## InTe (R-3m)
PBE0 results
calculated smallest direct gap: 1.434 eV
lab value: InTe (tetragonal TlSe-type, I4/mcm): band gap 0.4 eV (77 K, scanning tunnelling spectroscopy)

## Sc2AgGa3 (Pmm2)
LDA results
density of states within about 0.2 eV of the Fermi level: 0.582 states/eV per atom

## BaNiIn (P63/mmc)
MACE-MPA-0 (machine-learned potential) results
formation energy: -0.14 eV per atom

## CsAsTe2 (R3m)
PBEsol+D3(BJ) results
mean electron effective mass: 0.12 electron masses

## rhombohedral MoS2, at a pressure of 1 GPa
vdW-DF-cx results
volume: 17.2 Å³ per atom
lab value: MoS2 (R3m) at ambient pressure: volume 17.61 Å³/atom (diffraction)

## ZrSe2Br2 (C2/m)
r2SCAN+D3(BJ) results
mean electron effective mass: 0.75 electron masses

## Mn5Si (R32)
PBEsol results
lowest optical phonon at the zone centre (negative if imaginary): 105.0 cm⁻¹

## ordered Hf0.5Ti0.5SnC2 (P3m1)
AM05 results
formation energy: 0.37 eV per atom

## ordered Mg0.5Cd0.5Pt (I4/mmm)
HSE06 results
remark: without LO-TO splitting
highest zone-center phonon frequency: 271 cm⁻¹

## ReSeTe (Pm)
LAK results
remark: doubtful: it includes the strain energy of another functional's geometry
formation energy: 0.02 eV per atom

## WRuCoNi (Pmmm), (001) plane strained biaxially by +2%
PET-OMat-S (machine-learned potential) results
lowest optical phonon at the zone centre (negative if imaginary): 93.38 cm⁻¹

## Mg3Te2S (Cc), +1.5% (001) biaxial strain, out-of-plane dimension fixed
M05-2X results
calculated band gap: 5.01 eV

## Fe6Co4NiPt (C2/m)
PBEsol results
remark: doubtful
lattice constant b: 6.262 Å

## CdIn2GeSb4 (I-42m)
SG4 results
shear modulus (Hill average): 19.61 GPa
Young's modulus (Hill average): 51.41 GPa
elastic constant C11: 63.50 GPa
elastic constant C12: 36.07 GPa
elastic constant C13: 36.91 GPa
elastic constant C33: 61.58 GPa

## Ga2AlPSb2 (P3m1), on the lattice of Ga2AlPAs2
r²SCAN results
mean distance to the nearest neighbour: 2.383 Å
mean distance from the Sb site to its 4 nearest neighbours: 2.481 Å

## Cr3Si-type Mo3Si
LDA results
volume: 14.1 Å³ per atom
lab value: volume 14.58 Å³/atom (diffraction)

## Pb3SnSe4 (R-3m)
BEEF-vdW results
volume: 30.4 Å³ per atom

## NaLuS2 (R-3m)
vdW-DF-C09 results
volume: 21.2 Å³ per atom
lab value: volume 21.49 Å³/atom (293 K, diffraction)

## LiICl2 (P63/mmc)
PBEsol results
formation energy: -1.06 eV per atom

## ZnTe (I4/m)
HSE06 results
calculated smallest direct gap: 2.113 eV
lab value: ZnTe (F-43m): band gap 2.3 eV (300 K)

## Rb2Ca2SbBi (P4mm), -3% uniaxial deformation along [100]
LDA results
energy relative to the unstrained cell: 3.794 meV/atom
uniaxial stress, positive in tension: -1.008 GPa

## NaLaAuBi (F-43m)
PET-OMat-S (machine-learned potential) results
remark: without LO-TO splitting
highest zone-center phonon frequency: 148 cm⁻¹

## zinc-blende SrO (F-43m)
LDA results
mean electronic relative permittivity: 3.469
long-wavelength refractive index (mean over directions): 1.863
birefringence (extraordinary less ordinary index): 0.000
lab value: SrO (Fm-3m): electronic permittivity 3.31 (square of refractive index); SrO (rock-salt, Fm-3m): refractive index 1.856 (at 656 nm)

## Ba2CoO3 (Immm)
CHGNet 0.3.0 (machine-learned potential) results
lowest optical phonon at the zone centre (negative if imaginary): 38.54 cm⁻¹

## Pb3C2Ge (Imm2)
MS1 results
density of states within about 0.2 eV of the Fermi level: 0.166 states/eV per atom

## In6Sb2Se3S (Amm2)
AM05 results
calculated band gap: 0.00 eV

## Co2MnNiB2 (Fmm2), shear strain of +0.75% between the [001] and [100] directions
r²SCAN results
lowest optical phonon at the zone centre (negative if imaginary): 144.1 cm⁻¹

## chalcopyrite ZnSnN2, at a pressure of 2.5 GPa
ωB97X results
calculated band gap: 5.99 eV

## ZrAu3 (P63/mmc)
HSE06 results
volume: 18.5 Å³ per atom

## SiC2N4 (Pn-3m), at a pressure of 2 GPa
PBEsol results
remark: without LO-TO splitting
highest zone-center phonon frequency: 2460 cm⁻¹

## Ta2NbPd (P4/mmm)
r²SCAN results
volume: 17.1 Å³ per atom

## ordered Cd0.6Mg0.4Se0.2Te0.8 (I-4m2)
r²SCAN results
remark: without LO-TO splitting
highest zone-center phonon frequency: 273 cm⁻¹